{"compound": "Sr2FeO4", "space_group": "I4/mmm", "system": "spins parallel", "method": "PBEsol", "volume [Å³/atom]": 12.7}
{"compound": "Sr2WAgO6", "space_group": "C2/m", "method": "PET-MAD-S 1.6 (machine-learned potential)", "volume [Å³/atom]": 13.7}
{"compound": "C6H4BrNO", "space_group": "P21", "expt.": "volume = 11.84 Å³/atom (100 K, diffraction)", "method": "r2SCAN+D3(BJ)", "volume [Å³/atom]": 11.9}
{"compound": "La4Ni6Au2SiGe7", "space_group": "I-42m, No. 121", "system": "biaxially strained by +1% in the (001) plane", "method": "PBEsol", "volume [Å³/atom]": 17.5}